crystal & space group & method & volume [Å³/atom] & measured \\
\hline
Pd2SeS3 & P1 & r2SCAN+rVV10 & 19.8 & - \\
GdZrTaB₆ & P6₃/mmc & r2SCAN meta-GGA & 10.4 & - \\
body-centered cubic Hg & - & r2SCAN meta-GGA & 26.9 & Hg (P21/c): volume 45.13 Å³/atom (diffraction) \\
Li₂Ag₂Cr₅O₁₀ & P-3m1 & r2SCAN+U & 10.5 & - \\
CrF₃ & R-3c & r2SCAN+rVV10 & 11.3 & - \\
EuGeTaO6 & P312 & r2SCAN meta-GGA & 12.6 & - \\
Ir4SbTe7 & R3 & vdW-DF-cx & 22.5 & - \\
RbBa₂CrTe₄Br & I4/mcm & DFT (PBE) & 38.2 & - \\
Ge₅As₄ & C2/m & r2SCAN meta-GGA & 26.3 & - \\
Tl₂WO₄ & C2 & r2SCAN+rVV10 & 18.8 & - \\
CsKTeI₄ & P-1 & r2SCAN meta-GGA & 50.9 & - \\
half-Heusler LiMgP & F-43m & r2SCAN meta-GGA & 17.9 & - \\
monoclinic NaNiO₂ & - & r2SCAN+U & 9.8 & volume 9.98 Å³/atom (diffraction) \\
KLiMoO₄ & P6₃ & r2SCAN meta-GGA & 16.2 & - \\
Ba2RuO6 & Fm-3m & DFT (PBE) & 15.5 & - \\
Heusler CuAuZn₂ & Fm-3m & r2SCAN meta-GGA & 14.1 & volume 14.26 Å³/atom (diffraction) \\
LuMg₂ Laves phase & - & r2SCAN meta-GGA & 24.7 & - \\
Li3UN3 & P-31m & DFT (PBE) & 11.8 & - \\
SrRh₃Sn₂ & P6/mmm & r2SCAN meta-GGA & 20.4 & - \\
Lu₃O₃(BO₃) & Cmc2₁ & DFT (PBE) & 12.2 & - \\
VRhSb & F-43m & r2SCAN meta-GGA & 18.6 & - \\
Pt3Te2Se4 & C2/m & r2SCAN meta-GGA & 25.2 & - \\
K3Ru4P5 & C2/m & r2SCAN+rVV10 & 21.3 & - \\
Cs₄Pb₃P₄S₁₅ & P1 & r2SCAN meta-GGA & 30.0 & - \\